{"formula": "PtRb₃H₅", "sg": "P4/mbm", "xc": "r2SCANh", "computed max. energy gap near EF [eV]": 3.678, "computed occupied-unoccupied gap [eV]": 3.678}
{"formula": "Tl2Hg3Se4", "sg": "C2/c", "case": "Mg substituting for Tl, 1 in 8", "xc": "HSE06", "computed max. energy gap near EF [eV]": 1.169, "computed occupied-unoccupied gap [eV]": 0.000, "lab value": "undoped Tl2Hg3Se4 (C2/c): optical gap = 1.57 eV (at an unstated temperature)"}
{"formula": "CuScBaSe₃", "sg": "P2₁/m", "case": "selenium-site antimony (Sb_Se) (next to 1 Cu and 2 Sc), site fraction 1/12", "xc": "PBEsol", "computed max. energy gap near EF [eV]": 0.295, "computed occupied-unoccupied gap [eV]": 0.000}
{"formula": "AgAlS2", "sg": "P3m1", "case": "Se substituting for S (4-fold site), 5.56% Se", "xc": "SCAN+rVV10", "computed max. energy gap near EF [eV]": 2.230, "computed occupied-unoccupied gap [eV]": 2.230, "lab value": "undoped AgAlS2 (chalcopyrite, I-42d): band gap = 3.13 eV"}
{"formula": "Sr₂GeS₄", "sg": "P2₁/m", "xc": "AK13", "computed max. energy gap near EF [eV]": 3.307, "computed occupied-unoccupied gap [eV]": 3.307}
{"formula": "KSrRhH6", "sg": "F-43m", "case": "neutral H interstitial, 36-atom cell", "xc": "DSH", "remark": "doubtful", "computed max. energy gap near EF [eV]": 2.385}
{"formula": "AsOF", "sg": "Pna2₁", "case": "neutral oxygen-site vacancy (V_O), calculated in a cell of 24 atoms", "xc": "HSE06+D3(BJ)", "computed max. energy gap near EF [eV]": 3.841, "computed occupied-unoccupied gap [eV]": 3.841}
{"formula": "AgScTe₂", "sg": "R3m", "case": "neutral scandium-site vacancy (V_Sc), calculated in a cell of 28 atoms", "xc": "HSE06", "computed max. energy gap near EF [eV]": 1.070, "computed occupied-unoccupied gap [eV]": 0.000}
{"formula": "CsPSSe₂", "sg": "Immm", "case": "selenium-site iodine (I_Se), site fraction 1/16", "xc": "PBEsol", "computed max. energy gap near EF [eV]": 0.344, "computed occupied-unoccupied gap [eV]": 0.000}
{"formula": "Al₃Ga₂In₂As₇", "sg": "Cm", "xc": "WC", "computed max. energy gap near EF [eV]": 0.641, "computed occupied-unoccupied gap [eV]": 0.641}
{"formula": "ordered Mg₀.₇₅Hg₀.₂₅Te", "sg": "P4̄3m", "case": "mercury-site gallium (Ga_Hg), site fraction 1/4", "xc": "Hartree-Fock", "remark": "doubtful", "computed max. energy gap near EF [eV]": 4.589, "computed occupied-unoccupied gap [eV]": 4.589}
{"formula": "RuLaBa₂O₆", "sg": "P1̄", "case": "neutral barium self-interstitial (Baᵢ), calculated in a cell of 30 atoms", "xc": "HSE06", "remark": "not the ground state; doubtful: the run may have ended in a false, metastable or unconverged electronic or spin state", "computed max. energy gap near EF [eV]": 0.564, "computed occupied-unoccupied gap [eV]": 0.000, "largest atomic spin magnetic moment [μ_B]": 1.568}
{"formula": "Sn₂BaF₅I", "sg": "Pmma", "case": "neutral fluorine-site vacancy (V_F) (site 2 of 3), calculated in a cell of 36 atoms", "xc": "AM05", "computed max. energy gap near EF [eV]": 1.471, "computed occupied-unoccupied gap [eV]": 0.345}
{"formula": "ScAcO₃", "sg": "Imma", "case": "actinium-site strontium (Sr_Ac), site fraction 1/8", "xc": "r2SCAN", "remark": "doubtful: the moment doesn't fit the electron count, so bands are partly filled on this k-mesh", "computed max. energy gap near EF [eV]": 4.651, "computed occupied-unoccupied gap [eV]": 0.000}
{"formula": "two-layer pseudowollastonite (CaSiO₃)", "case": "silicon-site lead (Pb_Si) (site 1 of 2), site fraction 1/6", "xc": "r2SCAN+rVV10", "computed max. energy gap near EF [eV]": 3.038, "computed occupied-unoccupied gap [eV]": 3.038}
{"formula": "GaPSe₄", "sg": "P4̄2c", "case": "selenium-site tellurium (Te_Se), site fraction 1/32", "xc": "TM", "computed max. energy gap near EF [eV]": 1.486, "computed occupied-unoccupied gap [eV]": 1.486}
{"formula": "Al₃GaSc₂N₆", "sg": "P4mm", "xc": "HSE12+SOC", "computed max. energy gap near EF [eV]": 2.252, "computed occupied-unoccupied gap [eV]": 2.252}
{"formula": "BaWN3", "sg": "C2/m", "case": "P substituting for N (next to 1 N), 1 in 18", "xc": "HSE06", "computed max. energy gap near EF [eV]": 1.935, "computed occupied-unoccupied gap [eV]": 1.935}
{"formula": "Pb8S4Se3Te", "sg": "P-1", "xc": "evGW@r2SCAN", "computed max. energy gap near EF [eV]": 0.715, "computed occupied-unoccupied gap [eV]": 0.715}
{"formula": "ordered Hg₀.₂₅Zn₀.₇₅Te", "sg": "Pmn2₁", "case": "mercury-site gallium (Ga_Hg), site fraction 1/4", "xc": "HSE06", "computed max. energy gap near EF [eV]": 1.230, "computed occupied-unoccupied gap [eV]": 0.000}
{"formula": "Co₂NbScSb₂", "sg": "Pmn2₁", "case": "neutral niobium-on-antimony antisite (Nb_Sb) (4-fold site), calculated in a cell of 24 atoms", "xc": "MS0", "computed max. energy gap near EF [eV]": 0.610, "computed occupied-unoccupied gap [eV]": 0.610}
{"formula": "LuCaNaH₆", "sg": "P6̄", "case": "neutral sodium-on-lutetium antisite (Na_Lu), calculated in a cell of 54 atoms", "xc": "r2SCAN", "computed max. energy gap near EF [eV]": 3.604, "computed occupied-unoccupied gap [eV]": 0.000}
{"formula": "NbFeBa₂O₆", "sg": "Fm3̄m", "case": "neutral niobium-site vacancy (V_Nb), calculated in a cell of 40 atoms", "xc": "HISS", "remark": "not the ground state; doubtful: the run may have ended in a false, metastable or unconverged electronic or spin state", "computed max. energy gap near EF [eV]": 2.187, "computed occupied-unoccupied gap [eV]": 0.000, "total spin moment per cell [μ_B]": 15, "largest atomic spin magnetic moment [μ_B]": 4.150}
{"formula": "PdSrF₆", "sg": "R3̄", "xc": "r2SCAN+D3(BJ)-ATM", "computed max. energy gap near EF [eV]": 2.724, "computed occupied-unoccupied gap [eV]": 2.724}
{"formula": "ordered Ge₀.₅Si₀.₅O₂", "sg": "I4₁md", "case": "neutral silicon-on-germanium antisite (Si_Ge), calculated in a cell of 48 atoms", "xc": "N12-SX", "computed max. energy gap near EF [eV]": 5.718, "computed occupied-unoccupied gap [eV]": 5.718}
{"formula": "ordered Na₀.₅Li₀.₅SnBr₃", "sg": "R3", "xc": "GW (G0W0@r2SCAN)", "computed max. energy gap near EF [eV]": 3.569, "computed occupied-unoccupied gap [eV]": 3.569}
{"formula": "chalcopyrite InAgS₂", "sg": "I4̄2d", "case": "silver-site rhodium (Rh_Ag), site fraction 1/8", "xc": "HSE06", "computed max. energy gap near EF [eV]": 0.883, "computed occupied-unoccupied gap [eV]": 0.000, "total spin moment per cell [μ_B]": 2, "largest atomic spin magnetic moment [μ_B]": 1.397, "lab value": "undoped InAgS2 (chalcopyrite, I-42d): band gap = 1.88 eV (300 K, direct)"}
{"formula": "ordered In₀.₂₅Ga₀.₂₅Al₀.₅N", "sg": "I4̄2m", "case": "neutral indium-site vacancy (V_In), calculated in a cell of 40 atoms", "xc": "HSE06", "computed max. energy gap near EF [eV]": 0.995, "computed occupied-unoccupied gap [eV]": 0.872, "total spin moment per cell [μ_B]": 3, "largest atomic spin magnetic moment [μ_B]": 0.556}
{"formula": "rutile SnO₂", "case": "tin-site lutetium (Lu_Sn), site fraction 1/8", "xc": "r2SCANh", "remark": "doubtful: the moment doesn't fit the electron count, so bands are partly filled on this k-mesh", "computed max. energy gap near EF [eV]": 2.554, "computed occupied-unoccupied gap [eV]": 0.000, "total spin moment per cell [μ_B]": 0.750, "largest atomic spin magnetic moment [μ_B]": 0.160, "lab value": "undoped SnO2 (rutile, P42/mnm): band gap = 3.5 eV"}
{"formula": "Bi₃O₅", "sg": "P1̄", "case": "bismuth-site arsenic (As_Bi) (site 1 of 4), site fraction 1/12", "xc": "M06-SX", "computed max. energy gap near EF [eV]": 2.870, "computed occupied-unoccupied gap [eV]": 2.870}
{"formula": "VInO₄-I", "case": "vanadium-site zirconium (Zr_V) (site 1 of 2), site fraction 1/4", "xc": "DD-RSH-CAM", "computed max. energy gap near EF [eV]": 3.701, "computed occupied-unoccupied gap [eV]": 3.701, "total spin moment per cell [μ_B]": 1, "largest atomic spin magnetic moment [μ_B]": 0.561}
{"formula": "CaO₄Cl₂", "case": "neutral chlorine-site vacancy (V_Cl) in a sheet, calculated in a cell of 28 atoms", "xc": "r2SCAN+rVV10", "computed max. energy gap near EF [eV]": 1.570, "computed occupied-unoccupied gap [eV]": 1.144}